Computed values

SrAlInSnO6 in R3, (11-20) plane strained biaxially by +1%
functional: r2SCAN+D3(BJ)
orientationally averaged electronic relative permittivity εr,∞: 3.197
zero-frequency electronic refractive index (directional average): 1.788

SnZrI4Cl2 in P-1
functional: r²SCAN
orientationally averaged electronic relative permittivity εr,∞: 6.303
zero-frequency electronic refractive index (directional average): 2.511

chalcopyrite AgGaS2 in I-42d, -4.5% biaxial strain in the (001) plane, other dimensions held
functional: GGA-PBEsol
remark: doubtful
orientationally averaged electronic relative permittivity εr,∞: 7.567
zero-frequency electronic refractive index (directional average): 2.751
experiment: unstrained AgGaS2 (chalcopyrite, I-42d): electronic permittivity = 5.7, refractive index = 2.32

Na2SrOsO6 in Fm-3m
functional: GGA-PBEsol
remark: doubtful
orientationally averaged electronic relative permittivity εr,∞: 4.593
zero-frequency electronic refractive index (directional average): 2.143

YScAu2O6 in P2/m
functional: r²SCAN
remark: doubtful
orientationally averaged electronic relative permittivity εr,∞: 6.627
zero-frequency electronic refractive index (directional average): 2.574

NaCd2InSe2S2 in Fmm2
functional: HLE16
orientationally averaged electronic relative permittivity εr,∞: 4.287
zero-frequency electronic refractive index (directional average): 2.070

NaLiMgCl4 in P2/m
functional: GGA-PBEsol
orientationally averaged electronic relative permittivity εr,∞: 2.719
zero-frequency electronic refractive index (directional average): 1.649

Ga3AlPAs3 in Pmm2, -1.5% uniaxial strain along [010]
functional: GGA-PBEsol
remark: doubtful
orientationally averaged electronic relative permittivity εr,∞: 11.79
zero-frequency electronic refractive index (directional average): 3.433

HfSn2GeO8 in Pmmm
functional: GGA-PBEsol
remark: doubtful
orientationally averaged electronic relative permittivity εr,∞: 4.785
average κL at 300 K: 17.32 W/m·K
isotopically pure lattice thermal conductivity κ_pure at 300 K, averaged over x, y and z: 17.60 W/m·K
zero-frequency electronic refractive index (directional average): 2.187

Ca4As2BrI in R-3m, constrained to the Sr4As2BrI lattice
functional: GGA-PBEsol
orientationally averaged electronic relative permittivity εr,∞: 5.872
zero-frequency electronic refractive index (directional average): 2.423
optical anisotropy Δn (ne − no): -0.182

BiSbIn2O6 in R3
functional: LDA
orientationally averaged electronic relative permittivity εr,∞: 5.672
zero-frequency electronic refractive index (directional average): 2.381
optical anisotropy Δn (ne − no): -0.111

Na2PbHgCl6 in R3, +1.5% [1-100] uniaxial strain
functional: LDA
orientationally averaged electronic relative permittivity εr,∞: 3.926
zero-frequency electronic refractive index (directional average): 1.981

LiHg2AlSe4 in I-4
functional: AM05
remark: doubtful
orientationally averaged electronic relative permittivity εr,∞: 7.810
zero-frequency electronic refractive index (directional average): 2.795

Na2HgBr2Cl2 in Cmmm
functional: AM05
orientationally averaged electronic relative permittivity εr,∞: 3.427
zero-frequency electronic refractive index (directional average): 1.851

Al7P4Sb3 in R3
functional: r²SCAN
orientationally averaged electronic relative permittivity εr,∞: 8.873
zero-frequency electronic refractive index (directional average): 2.979

RbPbTlBr6 in P312, (11-20) plane strained biaxially by -0.75%
functional: r²SCAN
orientationally averaged electronic relative permittivity εr,∞: 3.438
zero-frequency electronic refractive index (directional average): 1.854

Rb2HfIBr5 in I4mm, shear strain of +1.5% between the [110] and [001] directions
functional: r²SCAN
orientationally averaged electronic relative permittivity εr,∞: 3.249
zero-frequency electronic refractive index (directional average): 1.802

CaYAgTe3 in Cmcm
functional: GGA-PBEsol
remark: doubtful
orientationally averaged electronic relative permittivity εr,∞: 10.67
zero-frequency electronic refractive index (directional average): 3.267

Na4BaSb2 in R-3m
functional: GGA-PBEsol
remark: doubtful
orientationally averaged electronic relative permittivity εr,∞: 10.09
zero-frequency electronic refractive index (directional average): 3.177

ordered MgSe0.75Te0.25 in Cm
functional: PBEsol+D3(BJ)-ATM
orientationally averaged electronic relative permittivity εr,∞: 5.027
zero-frequency electronic refractive index (directional average): 2.242

GaPO4 in C222_1
functional: r²SCAN
orientationally averaged electronic relative permittivity εr,∞: 2.456
zero-frequency electronic refractive index (directional average): 1.567
experiment: GaPO4 (P3121): electronic permittivity = 2.57 (optical); GaPO4 (quartz type, P3121): refractive index = 1.603 (at 589 nm)

Cs3InP2 in Ibam
functional: GGA-PBEsol
remark: doubtful
orientationally averaged electronic relative permittivity εr,∞: 7.265
zero-frequency electronic refractive index (directional average): 2.695

LiCu2VSeS3 in Cm
functional: HLE16
remark: doubtful
orientationally averaged electronic relative permittivity εr,∞: 4.428
zero-frequency electronic refractive index (directional average): 2.104

K2AuCuS2 in C2/m, constrained to the K2AuCuSe2 lattice
functional: r2SCAN+D4
orientationally averaged electronic relative permittivity εr,∞: 4.302
zero-frequency electronic refractive index (directional average): 2.074

alpha-ZnP2 in P4_32_12
functional: EV93
orientationally averaged electronic relative permittivity εr,∞: 8.880
zero-frequency electronic refractive index (directional average): 2.980
experiment: refractive index = 3.28 (single crystal, at 632.8 nm, in the basal plane, 293 K)

GeC in P4_2/mnm
functional: GGA-PBEsol
orientationally averaged electronic relative permittivity εr,∞: 7.893
zero-frequency electronic refractive index (directional average): 2.809
optical anisotropy Δn (ne − no): -0.085

K2MgGeS4 in I-42m
functional: LDA
orientationally averaged electronic relative permittivity εr,∞: 4.441
zero-frequency electronic refractive index (directional average): 2.107
optical anisotropy Δn (ne − no): 0.130

Cs2PbCl3I in I4mm
functional: LDA
remark: doubtful
orientationally averaged electronic relative permittivity εr,∞: 3.498
zero-frequency electronic refractive index (directional average): 1.870

MgSnBr6 in R-3, (0001) plane strained biaxially by -3%
functional: GGA-PBEsol
remark: doubtful
orientationally averaged electronic relative permittivity εr,∞: 5.479
zero-frequency electronic refractive index (directional average): 2.341

TlLiZn3O4 in Cm, constrained to the TlLiCd3O4 lattice
functional: r2SCAN+D4
remark: doubtful: a control may not isolate what it is meant to, or may not be quite as described
orientationally averaged electronic relative permittivity εr,∞: 4.705

Sr2SbBr in R-3m
functional: r²SCAN
orientationally averaged electronic relative permittivity εr,∞: 5.568
zero-frequency electronic refractive index (directional average): 2.360

ordered PbS0.25Te0.75 in C2/m, +0.75% [010] uniaxial strain
functional: GGA-PBEsol
remark: doubtful
orientationally averaged electronic relative permittivity εr,∞: 27.07
zero-frequency electronic refractive index (directional average): 5.203